Computed values

compound  symmetry  system  theory  remark  result  measured
CuNi2GeTe8  P-3m1  -  r2SCAN+rVV10  -  density 7.42 g/cm³; energy above competing phases 53 meV/atom; cohesive energy 3.27 eV/atom; states at Fermi level 0.52 per eV per atom  -
monoclinic gallium sesquiselenide  -  -  DD-RSH-CAM with spin-orbit coupling  -  computed band gap 2.46 eV  band gap 1.98 eV (β, 300 K, indirect, optical absorption)
Y₈Ir₃Pd₂₁ intermetallic  Fm3̄m  -  r2SCAN  -  bulk modulus 144 GPa  -
magnesium indium telluride Mg₂₉In₂Te₃₂  P4̄2m  (001)-oriented surface  r2SCAN+rVV10  -  surface energy 0.72 J/m2  -
palladium copper sulfide Pd₃CuS  Cc  -  r2SCAN  -  net moment 0.00 μB/atom  -
ordered ScGa₀.₅Al₀.₅O₃  P2₁/c  (102̄)-oriented surface  r2SCAN  -  surface energy 1.59 J/m2  -
calcium aluminum oxide Ca₂Al₆O₁₁  Pnnm  (101)-oriented surface  r2SCAN  -  surface energy 1.80 J/m2  -
thorium tin sulfide ThSn₂S₄  I4/mmm  -  HSE06+D3  -  net moment 0.00 μB/atom  -
Sr3Cu2Mo4O16  P-1  (001) surface, on: cation  r2SCAN+U  -  adsorption energy of CO on a metal or metalloid ion -1.21 eV; adsorption energy of H2O on a metal or metalloid ion -0.77 eV; adsorption energy of CO on a metal or metalloid ion less that of H2O -0.44 eV  -
iridium telluride Ir₂Te₃  R3̄c  -  r2SCAN  -  volume 23.3 Å³/atom  -
hafnium vanadium oxide HfV₄O₆  Pnma  -  r2SCAN+U  -  net moment 0.00 μB/atom  -
NbPd₃ intermetallic  P6₃/mmc  (202̄1)-oriented surface  PBEsol  -  work function 4.90 eV  -
CrRe3N2  P-6m2  no spin  r2SCAN  -  volume 10.8 Å³/atom  -
Cu₃PSeS₃  Pmn2₁  -  HSE06  -  computed band gap 1.89 eV  band gap 2.06 eV (photoelectrochemical analysis)
Ra₃MgAu₅ intermetallic  Pmmn  -  r2SCAN  -  density 10.19 g/cm³; energy above competing phases 2 meV/atom; cohesive energy 3.28 eV/atom; states at Fermi level 0.45 per eV per atom  -
lanthanum iridium carbide LaIrC₂  P4₁  (113)-oriented surface  r2SCAN  -  surface energy 1.37 J/m2  -
La₁₅Cu₁₆O₄₅(BO₃)  Cm  -  r2SCAN+U  -  net moment 0.00 μB/atom  -
LiMgB3C3  R-3c  (0001) surface  r2SCAN  may be polar  surface energy 1.31 J/m2  -
Si₂₂BAsO₄₈  C2  -  r2SCAN  -  energy of formation -2.90 eV/atom  -
CaLa₃Ga₄ intermetallic  Pmmn  -  PBEsol  -  volume 26.2 Å³/atom  -
kesterite Cu₂ZnSiTe₄  -  (102)-oriented surface  r2SCAN  may be polar  surface energy 0.43 J/m2  -
kesterite Cu2ZnGeS4  I-4  -  HSE06 with spin-orbit coupling  -  computed band gap 1.90 eV  band gap 1.85 eV (kesterite, direct)
Mn4GaSe4S4  F-43m  -  r2SCAN+rVV10  the magnetic order is undecided  largest atomic moment 3.43 μB; magnetisation 0.00 T  -
K₂SbOF₅  P4nc  -  r2SCAN+rVV10  -  density 3.47 g/cm³; energy above competing phases 45 meV/atom; cohesive energy 3.97 eV/atom  -